Crystal	Symmetry	System	observed	Theory	Remark	Result
NiSi2	Fm-3m	neutral Si vacancy, 24-atom cell	-	DFT-LDA	-	density of states within about 0.4 eV of the Fermi level 0.278 states/eV per atom
Ag2GeS3(010)	No. 36	film 10.6 angstroms in thickness	-	GGA-PBEsol	-	electron affinity 4.6 eV
iridium rhodium platinum oxide (IrRhPt2O8)	No. 71	-	-	GGA-PBE	-	density of states within about 0.4 eV of the Fermi level 0.555 states/eV per atom; spin polarisation near the Fermi level -0.89 %; largest spin moment on one atom 0.228 μB; energy of mixing from RhPtO4 and IrPtO4 in the Cmmm structure -7.627 meV/atom
InBi	P63/mmc	(10-10) surface, 3.6 Å film	-	PBE+D3(BJ)	doubtful: it includes the strain energy of another functional's geometry	surface energy 0.6 J/m2
magnesium cadmium oxide (MgCd2O3)	No. 156	(11-20)-oriented surface, film 5.2 angstroms in thickness	-	HSE06 hybrid DFT	-	electron affinity 3.9 eV
C15 ScCo2	-	neutral point defect H_i, 24-site supercell, μ_Co at the Co-rich limit	-	PET-OMat-S (machine-learned potential)	-	formation energy 0.1 eV
β-NaS	P63/mmc	-	formation enthalpy = -398 kJ/mol for Na2S2, or -1.03 eV/atom (powder, 298.15 K, experimental value quoted from the National Bureau of Standards tables)	r2SCAN meta-GGA	-	formation energy -1.0 eV/atom
lithium arsenide (Li3As)	No. 225	(110)-oriented surface, film 10.8 angstroms in thickness	-	HSE03	-	electron affinity 2.9 eV
tin arsenide (Sn4As3)	No. 166	(10-11)-oriented surface, film 7.0 angstroms in thickness	-	GGA-PBE	-	work function 4.4 eV
FeB-type HfSi	No. 62	-	-	RPBE	-	density of states within about 0.2 eV of the Fermi level 0.228 states/eV per atom
In2GaAlSb4	P3m1	neutral Sb-on-Ga antisite, 32-atom cell	-	PBE+D4	-	density of states within about 0.4 eV of the Fermi level 0.139 states/eV per atom
titanium iron boride (TiFeB2)	No. 31	(100)-oriented surface, film 9.1 angstroms in thickness	-	GGA-PBE	not the ground state	mean distance to the nearest neighbour 1.974 Å; distance between the film's outermost nuclei 7.645 Å; shortest distance between two atoms 1.768 Å